First-principles data

Q: What does r2SCAN give for Al3Li [I4/mmm]?
A: The volume is 16.1 Å³ per atom.

Task: estimate the r2SCAN+rVV10 result for SnSr2 [Pnma].
Answer: volume 37.7 Å³ per atom
Experimentally, it has a volume of 37.94 Å³/atom (diffraction).

Q: What does r2SCAN give for Ba4La2Cu5TiO14 [P4/mmm]?
A: The volume is 14.1 Å³ per atom.

Task: estimate the r2SCAN+U result for HgCu15LaSr39O64 [P1].
Answer: volume 14.3 Å³ per atom

Q: What does r2SCAN give for Ni4YGe [P-6m2]?
A: The volume is 13.9 Å³ per atom.

Task: estimate the r2SCAN result for MgSi2B12 [Cm].
Answer: volume 9.5 Å³ per atom
As measured, MgSi2B12 (Pnma) has a volume of 9.35 Å³/atom (diffraction).

Task: estimate the PBEsol result for CdSnF4 [C2/c].
Answer: volume 15.4 Å³ per atom

Q: What does r2SCAN+rVV10 give for Nb3AgF18 [R-3]?
A: The volume is 13.4 Å³ per atom.

Task: estimate the r2SCAN result for TaRh4Zn2 [Cmmm].
Answer: volume 14.1 Å³ per atom

Task: estimate the r2SCAN result for Re2O5 [C2/c] (no spin).
Answer: volume 11.1 Å³ per atom

Task: estimate the PBEsol result for V2O5 [Fdd2].
Answer: volume 20.9 Å³ per atom
Experimentally, V2O5 (Pmmn) has a volume of 12.80 Å³/atom (292 K, diffraction).

Task: estimate the r2SCAN result for Ta2Ni23CuIn4Te4 [Amm2].
Answer: volume 13.8 Å³ per atom

Task: estimate the HSE06 result for CdIn2GeP4 [Pmn21].
Answer: volume 24.1 Å³ per atom

Task: estimate the r2SCAN result for Y2Ca3GeS4 [C2/m].
Answer: volume 23.3 Å³ per atom

Q: What does PBEsol give for NbZr2N3 [P-3m1]?
A: The volume is 11.3 Å³ per atom.

Q: What does r2SCAN give for ScInAl2O6 [P21/m]?
A: The volume is 9.5 Å³ per atom.

Task: estimate the r2SCAN result for AlPt2Ti2Sb [P-4m2].
Answer: volume 18.8 Å³ per atom

Q: What does r2SCAN+U give for Mo2Al4O9 [C2/m]?
A: The volume is 10.7 Å³ per atom.

Task: estimate the r2SCAN result for Pd5Co [Cmmm].
Answer: volume 14.5 Å³ per atom

Q: What does r2SCAN+rVV10 give for InZn12Cs7Se16 [P1]?
A: The volume is 28.4 Å³ per atom.

Q: What does r2SCAN give for IrCa3O6 [R-3]?
A: The volume is 13.8 Å³ per atom.

Task: estimate the r2SCAN result for PdPtHg2 [P4/mmm].
Answer: volume 17.5 Å³ per atom

Task: estimate the r2SCAN+rVV10 result for BiSc3Ge6Se12 [C2/m].
Answer: volume 24.4 Å³ per atom

Task: estimate the r2SCAN result for Ho5Tm3Os2Al2 [F-43m].
Answer: volume 24.6 Å³ per atom

Task: estimate the PBEsol result for Th6N5F [C2/m].
Answer: volume 16.7 Å³ per atom

Task: estimate the HSE06 result for BeZnTe2 [P-4m2].
Answer: volume 25.6 Å³ per atom

Q: What does HSE06 give for SrSnSi5N8 [Pmn21]?
A: The volume is 12.1 Å³ per atom.

Task: estimate the HSE06 result for FeMgAcBaO5 [P4mm].
Answer: volume 14.2 Å³ per atom

Task: estimate the r2SCAN result for Be2ZnS3 [Cc].
Answer: volume 16.0 Å³ per atom

Task: estimate the r2SCAN result for ZrCr2N4 [Pbcn].
Answer: volume 9.8 Å³ per atom

Q: What does r2SCAN+rVV10 give for SnS [P213] (spin polarisation off)?
A: The volume is 26.6 Å³ per atom.
In the lab, SnS (Pnma) shows a volume of 24.31 Å³/atom (diffraction).

Q: What does r2SCAN give for Tl2GeO3 [P21/c]?
A: The volume is 18.8 Å³ per atom.